DFT results

Q: What does PBE+D3(BJ) give for a free-standing 2D crystal of WSSe [Pm] (layer count 1)?
A: The formation energy is -0.63 eV per atom.

Q: What does PBE give for ScBiO3 [R3c]?
A: The formation energy is -2.37 eV per atom.

Q: What does PBEsol give for YInGeSiO7 [P1] (remark: doubtful: it includes the strain energy of another functional's geometry)?
A: The formation energy is -2.46 eV per atom.

Task: estimate the SevenNet-l3i5 (machine-learned potential) result for ZrTiAl2Sb2 [F222].
Answer: formation energy -0.42 eV per atom

Task: estimate the PBEsol result for Ta2WMo2 [Fmmm].
Answer: formation energy -0.08 eV per atom

Q: What does PBEsol give for NiW [P4/mmm]?
A: The formation energy is 0.05 eV per atom.

Q: What does SevenNet-l3i5 (machine-learned potential) give for LaSO [Cmce]?
A: The formation energy is -2.66 eV per atom.

Task: estimate the PBE result for LiGaSe2 [R3m].
Answer: formation energy -0.82 eV per atom

Q: What does r2SCAN give for Mg5ZnO6 [C2/m]?
A: The formation energy is -2.79 eV per atom.

As measured, AuSn (P63/mmc) has a formation enthalpy of -30.5 kJ/mol (hexagonal, 298 K).
Task: estimate the PBEsol result for δ-AuSn.
Answer: formation energy -0.21 eV per atom

Task: estimate the PBEsol result for Pb2SSe [P3m1].
Answer: formation energy -0.42 eV per atom

Task: estimate the PBEsol result for HfZrTi2N4O2 [P1] (remark: doubtful: it includes the strain energy of another functional's geometry).
Answer: formation energy -2.12 eV per atom

Task: estimate the MACE-MPA-0 (machine-learned potential) result for Mg3SnSe4 [Pm-3m].
Answer: formation energy -0.97 eV per atom

Task: estimate the PBE result for AlTaO4 [C2/c] (remark: doubtful: it includes the strain energy of another functional's geometry).
Answer: formation energy -2.90 eV per atom

Q: What does r2SCAN give for MoGeSi [I4mm] (remark: doubtful: it includes the strain energy of another functional's geometry)?
A: The formation energy is -0.26 eV per atom.

Measurements on BiTeI (P3m1) find a formation enthalpy of -82.58 kJ/mol (298 K, EMF data of Aliev and Babanly 2008).
Q: What does PBE+D3(BJ) give for BiTeI [P3m1]?
A: The formation energy is -0.50 eV per atom.